Simulation summary

Within RPBE, cubic RbAlO$_2$ in Fd-3m (under biaxial strain of +2.4% in the (001) plane) is found to have a computed E$_g$^dir of 3.287 eV.

rhombohedral HfTa$_3$O$_8$ in R-3 (at p = 4.5 GPa) was studied in SevenNet-0 (machine-learned potential), where its V/N equals 11.1 Å³ per atom.

rhombohedral ordered LiTa$_{0.5}$Nb$_{0.5}$O$_3$ in R-3 (uniaxially strained by +0.75% along [0001]) was studied in DFT (PBE), where its V/N equals 10.9 Å³ per atom.

Within PET-OMat-S (machine-learned potential), orthorhombic Fe$_2$IrPd$_2$Ni$_3$ in Pmm2 is found to have a lowest q = 0 optical phonon frequency ν$_{opt}$ (minus sign if imaginary) of 111.6 1/cm.

rh-In$_2$O$_3$ was studied in DFT (PBEsol), where its a equals 5.502 Å, its unit-cell edge length c equals 14.50 Å, its mass per unit volume equals 7.279 g/cm^3 and its average nearest-neighbor distance ⟨d$_{NN}$⟩ equals 2.125 Å. Measurements on it find a = 5.49, c = 14.52 Å (corundum type) and a density of 7.3115 g/cm³ (α, corundum).

Within PW91, rhombohedral ordered Mg$_{0.5}$Cd$_{0.5}$S$_{0.5}$Se$_{0.5}$ in R3m is found to have a computed E$_g$^dir of 1.179 eV.

orthorhombic LiAlZr2O6 in Pmm2 was studied in PBE0@PBE, where its computed bandgap energy equals 4.63 eV.

AlN in F-43m (+2% biaxial strain in the (111) plane) was studied in MEAM (force field), where its strain-induced change in total energy equals 9.328 meV per atom and its average in-plane stress (tensile positive) equals 6.975 GPa.

rhombohedral ordered Ge$_{0.125}$Si$_{0.875}$ in R3 was studied in GFN1-xTB (tight binding), where its electronic DOS in a window of about ±0.2 eV centered on the Fermi energy equals 0.119 states/eV per atom.

An atomically thin sheet of PbZnSe$_2$ (+4.5% equibiaxial in-plane strain) was studied in DFT (PBE), where its strain-induced change in total energy equals 30.90 meV per atom and its average in-plane stress (tensile positive) equals 2.837 N/m.

Within DFT (PBE), monoclinic Ti$_3$MoSi$_3$Ge in Pm (under biaxial strain of +3% in the (001) plane) is found to have an electronic DOS in a window of about ±0.2 eV centered on the Fermi energy of 0.704 states/eV per atom, a strain-induced change in total energy of 19.37 meV per atom and an average in-plane stress (tensile positive) of 6.651 GPa.

Within r2SCAN meta-GGA, orthorhombic ordered Si$_{0.5}$Ge$_{0.5}$ in Ama2 is found to have a V/N of 21.3 Å³ per atom.

cubic ordered PbS$_{0.5}$Se$_{0.5}$ in Fd-3m was studied in DFT (PBE) (remark: doubtful: the gap is so narrow that the bands may be inverted), where its hole effective mass (harmonic mean over directions) equals 0.105 mₑ.

CoIn3 in P42/mnm was studied in DFT (PBE), where its mass per unit volume equals 7.943 g/cm^3, its average nearest-neighbor distance ⟨d$_{NN}$⟩ equals 2.620 Å, its a equals 6.874 Å, its unit-cell edge length c equals 7.139 Å and its In-site bond distance averaged over the first neighbor shell equals 2.924 Å. In experiments on CoIn3 (P42/mnm), a = 6.828, c = 7.091 Å (single crystal, single-crystal XRD).

Within DFT-LDA, hexagonal ZnTe in P6$_3$mc (remark: without LO-TO splitting) is found to have a highest optical phonon frequency at Γ of 218 1/cm. When ZnTe (zinc blende, F-43m) is measured, the highest zone-centre phonon is 177 cm⁻¹ (single crystal, 300 K, off-resonance Raman).

HfTiNbN3 in P3m1 was studied in SevenNet-l3i5 (machine-learned potential) (remark: without LO-TO splitting), where its highest optical phonon frequency at Γ equals 553 1/cm.

orthorhombic ordered Ge$_{0.5}$Si$_{0.5}$O$_2$ in Cmmm (uniaxially strained by -2% along [100]) was studied in HSE06@PBE, where its computed bandgap energy equals 5.16 eV.

Within DFT (PBEsol), monoclinic In$_2$GaAlS$_5$O in Cm (uniaxially strained by -3.6% along [010]) is found to have a V/N of 18.5 Å³ per atom.

Within DFT (PBE), PbCdS2 in I4/mcm is found to have a formation energy from the elements of -0.44 eV atom⁻¹.

Within DFT (PBE), hexagonal Hf$_3$Ta$_2$Al$_3$ in P6$_3$/mcm is found to have a computed bandgap energy of 0.00 eV.

Within DFT (PBE), FeCo3 in P4/mmm (+1% biaxial strain in the (100) plane) is found to have an electronic DOS in a window of about ±0.2 eV centered on the Fermi energy of 1.066 states/eV per atom, a mean Fermi speed of 3.060 10⁵ m/s, a spin polarization ratio near the Fermi energy of -67.88 %, a largest atomic spin magnetic moment of 2.615 μB, a strain-induced change in total energy of 2.287 meV per atom and an average in-plane stress (tensile positive) of 3.632 GPa.

rock-salt ScP in Fm-3m was studied in r2SCAN+SOC (remark: without LO-TO splitting), where its highest optical phonon frequency at Γ equals 301 1/cm.

Within DFT (PBEsol), HgZnSeTe in R3m (-3% biaxial strain in the (10-10) plane) is found to have a strain-induced change in total energy of 13.31 meV per atom and an average in-plane stress (tensile positive) of -2.486 GPa.

Within PBE+D3(BJ), rhombohedral MoS$_2$ (under biaxial strain of +1.5% in the (0001) plane) is found to have a strain-induced change in total energy of 6.297 meV per atom and an average in-plane stress (tensile positive) of 4.039 GPa.